At the GW (G0W0@HSE06) level, Pb3Nb2O8 (space group R-3m) shows a calculated smallest direct gap of 4.606 eV.
According to hybrid DFT (HSE06), CsZnInF$_6$ (space group P312) has a calculated band gap of 6.74 eV.
According to hybrid DFT (HSE06), TlSbF$_4$ (space group C2) has a shortest distance from F to its first shell of neighbours of 1.943 Å and a longest distance from F to its first shell of neighbours of 2.073 Å.
According to optB88-vdW, AsSBr (space group P$\bar{1}$) (at 6 gigapascals) has a volume of 21.9 Å³/atom.
At the r2SCAN+D3(BJ)-ATM level, NaAsTi2O6 (space group C2/m) shows a formation energy of -2.45 eV/atom.
According to DFT (PBEsol), SbInS3 (space group R3c) has a volume of 24.1 Å³/atom.
At the DFT (PBEsol) level, ZrCu$_3$NiGa (space group R3m) shows a volume of 13.2 Å³/atom.
According to DFT (PBEsol), K2GaF5 (space group P4/mmm) has a lowest optical phonon at the zone centre (negative if imaginary) of 52.93 cm⁻¹, a mean electronic relative permittivity of 1.956, a long-wavelength refractive index (mean over directions) of 1.399 and a birefringence (extraordinary less ordinary index) of 0.033.
According to hybrid DFT (HSE06), Hf$_2$GaSb$_3$ (space group P$\bar{4}$m2) (lattice fixed to that of Hf$_2$SnSb$_3$) has a density of states within about 0.2 eV of the Fermi level of 0.347 states/eV per atom.
At the TASK level, Ag$_2$InAlSe$_4$ (space group I$\bar{4}$) shows a calculated band gap of 1.82 eV.
At the PBE0 level, delafossite CuInO2 (space group R-3m) (+2.4% shear strain between [0001] and [1-100]) shows a calculated smallest direct gap of 3.398 eV, an energy relative to the unstrained cell of 0.467 meV/atom and a shear stress of 0.455 GPa.
According to PET-MAD-S 1.6+D3(BJ) (machine-learned potential), SiC2N4 (space group Pn-3m) has a formation energy of -0.26 eV/atom.
At the DFT (PBEsol) level, AgAcPH (space group P4/nmm) shows a bulk modulus of 77 GPa.
According to rVV10, Lu$_2$PdAg (space group P4/mmm) has a volume of 21.8 Å³/atom.
According to DFT (PBEsol), Ti$_2$Ag (space group I4/mmm) (uniaxial strain ε = -1% along [001]) has a volume of 16.6 Å³/atom.
At the DFT (PBEsol) level, SrIn2PbCl6 (space group R3) (remark: without LO-TO splitting) shows a highest zone-center phonon frequency of 232 cm-1.
According to GW (G0W0@HSE06), Ba$_2$PtO$_4$ (space group Cmmm) has a calculated smallest direct gap of 3.034 eV.
As measured, CaV2O5 (Pmmn) has a highest zone-centre phonon of 956 cm⁻¹ (unpolarized infrared reflectivity). According to DFT (r2SCAN), CaV$_2$O$_5$ (space group Pmmn) (remark: without LO-TO splitting) has a highest zone-center phonon frequency of 943 cm-1.
At the LMBJ level, Zn$_3$BiClI$_2$ (space group Pm) shows a mean electron effective mass of 0.22 m_e.
According to DFT (PBEsol), Pt3Ni2Au (space group P4/mmm) (remark: without LO-TO splitting) has a highest zone-center phonon frequency of 248 cm-1.
According to DFT-LDA, K$_3$ClBr$_2$ (space group P$\bar{3}$m1) (at 2 gigapascals) has a calculated band gap of 4.37 eV.
According to DFT (PBEsol), Pt$_2$AgZn (space group Pmm2) has a Poisson's ratio (Hill average) of 0.382, a longitudinal speed of sound in a polycrystal of 4.028 km/s, a transverse speed of sound in a polycrystal of 1.762 km/s and an elastic Debye temperature of 240.2 K.
According to DFT (r2SCAN), ordered W$_{0.8}$Mo$_{0.2}$ (space group Fmmm) (uniaxial strain ε = +1.6% along [010]) has a lattice constant a of 3.151 Å, a lattice constant b of 4.552 Å, a lattice constant c of 22.27 Å, a density of 17.29 g/cm³, a mean distance to the nearest neighbour of 2.726 Å and a shortest distance from Mo to its first shell of neighbours of 2.724 Å.
According to DFT (PBEsol), Na$_2$HgSiS$_4$ (space group I$\bar{4}$2m) (uniaxial strain ε = -4.5% along [110]) has a volume of 23.4 Å³/atom.